Task: estimate the r²SCAN+rVV10 result for CaC2-type BaO₂.
Answer: calculated least direct gap 2.66 eV

Q: What does HSE06 give for LiCuAl₂S₄ (I-4)?
A: The calculated least direct gap is 3.62 eV.

Q: What does r2SCAN give for KPa₂ScP₄ (R-3m)?
A: The shear modulus is 36 GPa and the Young's modulus is 90 GPa.

Task: estimate the HSE06 result for SrBe₄O₅ (P321).
Answer: calculated band gap 5.79 eV

Q: What does r2SCAN give for Fr2Si4O9 (P63/m)?
A: The density is 5.70 g/cm³ and the energy above competing phases is 43 meV/atom.

Task: estimate the a learned potential, harmonic, on a structure that the potential relaxed and DFT didn't result for K₂NaRuO₅ (P3₁).
Answer: lowest optical phonon at Γ (negative if imaginary) by a learned potential 50 cm⁻¹, highest phonon at Γ without the LO shift by a learned potential 851 cm⁻¹, lowest phonon among the waves that double the cell (negative if imaginary) by a learned potential 28 cm⁻¹, most imaginary phonon (negative, or 0 if there is none) by a learned potential 0 cm⁻¹, top of the phonon spectrum by a learned potential 858 cm⁻¹ and mean phonon frequency by a learned potential 301 cm⁻¹

Q: What does HSE06 give for KZn₆S₆Cl (Pmn2₁)?
A: The calculated least direct gap is 3.39 eV.

Task: estimate the r²SCAN+rVV10 result for PdPtTe3 (P21/m).
Answer: volume 23.9 Å³ per atom

Q: What does band alignment in G0W0 (on r²SCAN's bands) give for the (001) surface of V2W8Mo2O35 (P-1)?
A: The ionisation energy by G0W0 is 9.28 eV and the electron affinity by G0W0 at the most stable face is 6.81 eV.

Task: estimate the r2SCAN result for Y₂Mg₁₁Si (P4/nmm).
Answer: volume 23.2 Å³ per atom

Q: What does HSE06 give for Ca₃As₂S₆ (P-1)?
A: The calculated least direct gap is 2.79 eV.

Task: estimate the r2SCAN result for Er₂ScNi₂ (R-3).
Answer: shear modulus 10 GPa and Young's modulus 29 GPa

Task: estimate the r2SCAN result for Mg₅Tc₂N₈ (P1).
Answer: volume 13.6 Å³ per atom

Task: estimate the PBEsol result for Ni2Sn (P63/mmc).
Answer: volume 13.4 Å³ per atom

Q: What does the study of doping limits (r²SCAN, against HSE06's band edges) give for Sr₂ZnO₃ (Immm)?
A: The p-type doping limit above the valence-band top is 0.38 eV and the n-type doping limit below the conduction-band bottom is 0.03 eV.

Task: estimate the r²SCAN+rVV10 result for pyrochlore Sm₂Ge₂O₇.
Answer: volume 11.5 Å³ per atom

Q: What does r2SCAN give for K2Cr4O13 (P21/c)?
A: The volume is 15.8 Å³ per atom.
In the lab, K2Cr4O13 (Pc) shows a volume of 15.71 Å³/atom (173 K, diffraction).

Q: What does r2SCAN give for Sr₇Bi₂Sn₂₃O₃₂ (P1)?
A: The bulk modulus is 32 GPa.

Q: What does PBEsol give for Ti2WPb (P4/nmm)?
A: The magnetic moment is 0.00 μB per atom.

Task: estimate the r²SCAN+rVV10 result for NaCr₄Tc(CO)₂₀(C₂HNF₂)₃(CN)F₂ (P1).
Answer: magnetic moment 0.00 μB per atom

Task: estimate the r²SCAN+rVV10 result for BaAuInS3 (Cmcm).
Answer: volume 25.0 Å³ per atom

Q: What does r2SCAN give for K₂Li₂TiO₄ (P2₁/c)?
A: The bulk modulus is 43 GPa.

Task: estimate the r2SCAN result for NaAlSi(0001) (P6₃/mmc).
Answer: ionization energy 2.45 eV

Task: estimate the r²SCAN+rVV10 result for AgS (R-3m).
Answer: density 5.39 g/cm³, energy above competing phases 160 meV/atom, cohesive energy 3.06 eV/atom and states at Fermi level 0.24 per eV per atom

Q: What does r2SCAN give for CsSc₂SnTe₂ (P-3m1)?
A: The shear modulus is 10 GPa and the Young's modulus is 28 GPa.

Q: What does r2SCAN give for Li₂₉Mg₆Ni₄ (I4/mmm)?
A: The formation energy is -0.01 eV per atom.

Q: What does G0W0 from r²SCAN (with r²SCAN's spin-orbit coupling added) give for tetragonal double perovskite Ba₂YTaO₆?
A: The calculated least direct gap by G0W0 with spin-orbit coupling is 5.56 eV and the calculated excess of the least direct gap over the band gap by G0W0 with spin-orbit coupling is 0.04 eV.

Task: estimate the r2SCAN result for Li₂Zn₆Al₁₅TaO₃₂ (R-3m).
Answer: density 4.64 g/cm³, energy above competing phases 71 meV/atom and cohesive energy 5.82 eV/atom

Task: estimate the r2SCAN result for calciotantite (CaTa₄O₁₁).
Answer: elongation of the equilibrium shape 1.43, flatness of the equilibrium shape 1, share of the equilibrium shape on its main form of face 50 %, mean surface energy of the equilibrium shape 1.22 J/m², formation energy of a 5 nm particle -3.091 eV per atom and sphericity of the equilibrium shape 0.94

Task: estimate the LDA result for Ni₂PtSi₆(121) (Immm) (spin polarization neglected).
Answer: work function 5.10 eV

Q: What does DD-r²SCANH with spin-orbit coupling give for Ba₂CaH₆ (Fm-3m)?
A: The calculated band gap is 4.18 eV.

Q: What does RPBE give for Na₂Pt₃P(111) (P4₃32)?
A: The adsorption energy of H by RPBE is -0.75 eV, the adsorption energy of OH by RPBE is -0.73 eV and the adsorption energy of H less that of OH by RPBE is -0.02 eV.